Calculated properties

HISS run on SrMnAsO6 (P312) finished: maximum spin magnetic moment on a single atom = 2.656 μB
SOGGA run on Cr2O3 (Immm), (010) surface, 3.9 Å film (remark: not the ground state) finished: maximum spin magnetic moment on a single atom = 2.837 μB
hybrid DFT (HSE06) run on Cu₂MnS₄Si(100) (I4̄2m), 13.2 Å film finished: maximum spin magnetic moment on a single atom = 4.347 μB
DFT (r2SCAN) run on GaAl6P4As3 (R3m), neutral As vacancy (site 1 of 3), 42-atom cell finished: maximum spin magnetic moment on a single atom = 0.124 μB
BLYP run on CrH₆K₃ (Fm3̄m) finished: maximum spin magnetic moment on a single atom = 2.618 μB
r²SCAN+rVV10 run on MgO₃V (Cmcm) finished: maximum spin magnetic moment on a single atom = 0.778 μB
DFT (r2SCAN) run on ORb₂S₂Zn₂ (C2/m), neutral Zn vacancy, 28-atom cell (remark: doubtful) finished: maximum spin magnetic moment on a single atom = 0.728 μB
GAM run on Cr₂GaN(112̄0) (R3m), 4.2 Å film (remark: doubtful: differences from other cells or methods may come from unequal k-meshes, smearings or other settings) finished: maximum spin magnetic moment on a single atom = 2.689 μB
hybrid DFT (HSE06) run on CsTe₅TiU (Pmma) finished: maximum spin magnetic moment on a single atom = 2.097 μB
DFT (PBEsol) run on Cs₃O₄RbRh (Cm) finished: maximum spin magnetic moment on a single atom = 1.525 μB, median ħω of optical transitions = 5.382 eV, mixing energy relative to Cs₄RhO₄ and Rb₄RhO₄ in the C2/m structure = 0.963 meV per atom
HSEsol run on BrOPu(100) (P4/nmm), 10.1 Å film finished: maximum spin magnetic moment on a single atom = 4.348 μB
hybrid DFT (HSE06) run on FeLaO₃ (Imma) finished: maximum spin magnetic moment on a single atom = 4.188 μB [lab value: FeLaO3 (Pnma): ordered moment 3.77 μB (powder, for Fe, time-of-flight neutron diffraction)]
HSEsol run on theta-MnN finished: maximum spin magnetic moment on a single atom = 3.684 μB [lab value: MnN (θ, tetragonally distorted rocksalt, I4/mmm): ordered moment 3.3 μB (for Mn, 298 K, neutron powder diffraction)]
hybrid DFT (HSE06) run on F₆NiSn₂(101̄0) (P3̄), 5.1 Å film finished: maximum spin magnetic moment on a single atom = 1.792 μB
r²SCAN+rVV10 run on O₆Si₂V(001) (C2/c), 5.0 Å film finished: maximum spin magnetic moment on a single atom = 0.826 μB
DFT (r2SCAN) run on As₂CaMn₂ (P3̄m1) finished: maximum spin magnetic moment on a single atom = 4.182 μB